First-principles data

According to MACE-MPA-0 (machine-learned potential), TaWMo (space group Fmm2) (+3% biaxial strain in the (001) plane) has a strain energy of 36.98 meV/atom and a half-trace of the in-plane stress tensor (compression negative) of 10.90 GPa.
According to DFT (LDA), monoclinic ordered HgS0.5Se0.5 (space group Cm) ((010) biaxial strain, ε_∥ = +2.4%, ε_⊥ = 0) has a strain energy of 11.87 meV/atom and a half-trace of the in-plane stress tensor (compression negative) of 2.857 GPa.
According to DFT-r2SCAN, hexagonal ordered Ge0.75Si0.25 (space group P-6m2) (uniaxial [0001] strain of +1%) has a strain energy of 1.130 meV/atom and a uniaxial tensile stress (negative in compression) of 1.815 GPa.
At the PET-OMat-S (machine-learned potential) level, rhombohedral Mo3Cr3Ga2 (space group R32) shows a G_VRH of 98.32 GPa, an E_Hill of 256.1 GPa, a c11 of 341.6 GPa, a c12 of 149.4 GPa, a c13 of 155.7 GPa and a c33 of 338.0 GPa.
According to DFT (LDA), 1T-PtTe2 has a density of states N(E) averaged over approximately E_F ± 0.2 eV of 0.414 states/eV per atom.
At the MACE-MPA-0 (machine-learned potential) level, tetragonal HfZr2GeO8 (space group I-4) ((001) biaxial strain, ε_∥ = +1%, ε_⊥ = 0) shows a strain energy of 3.729 meV/atom and a half-trace of the in-plane stress tensor (compression negative) of 5.209 GPa.
When unstrained WSe2 (P63/mmc) is measured, the volume is 20.15 Å³/atom (diffraction). According to PET-OMAD-S+D3(BJ) (machine-learned potential), 2H-WSe2 (space group P63/mmc) (+1.5% biaxial strain in the (0001) plane) has a volume of 19.3 Å^3/atom.
According to PET-OMat-S (machine-learned potential), tetragonal perovskite BaTiO3 (+5.4% shear deformation between [110] and [001]) (remark: doubtful: the cells may differ in a second way, such as a distortion that only some of them made, so their differences needn't come from the stated change) has a strain energy of 7.248 meV/atom and a shear stress σ_s of 4.318 GPa.
At the LDA (VWN) level, trigonal ordered MoSe1.5Te0.5 (space group P3m1) (biaxially strained by +0.75% in the (0001) plane) shows a hole conductivity effective mass (directional harmonic mean) of 1.091 m0.
According to vdW-DF, monoclinic ordered InTe0.5Se0.25S0.25 (space group Cm) has a calculated minimum vertical band gap of 0.597 eV.
According to DFT (LDA), BaCaF4 (space group P4/mmm) (+1% biaxial strain in the (001) plane) has a strain energy of 1.334 meV/atom and a half-trace of the in-plane stress tensor (compression negative) of 1.382 GPa.
At the vdW-DF-cx level, cubic ordered VWSn0.25Si0.75 (space group P-43m) shows a net magnetization of 0.29 μB per atom.
At the MACE-MPA-0 (machine-learned potential) level, rhombohedral ordered Ge0.1Sn0.9 (space group R3m) shows an E_form of 0.02 eV per atom.
According to SevenNet-0+D3(BJ) (machine-learned potential), monoclinic Cd2HfSnO6 (space group C2/m) has a minimum optical phonon frequency ω_min at the Γ point (imaginary modes negative) of -47.32 cm^-1.
According to DFT-r2SCAN, orthorhombic Ag2Cu2Al (space group Immm) (biaxially strained by +1.2% in the (100) plane) has a length of lattice vector a of 2.783 Å, a b-axis lattice constant of 3.722 Å, a cell length c of 14.12 Å, a density of 8.396 g cm⁻³, an average nearest-neighbor distance of 2.661 Å and a shortest bond length from Al to its first coordination sphere of 2.753 Å.
According to PET-OMat-S (machine-learned potential), tetragonal AgMnAs (space group P4/nmm) has a minimum optical phonon frequency ω_min at the Γ point (imaginary modes negative) of 18.30 cm^-1.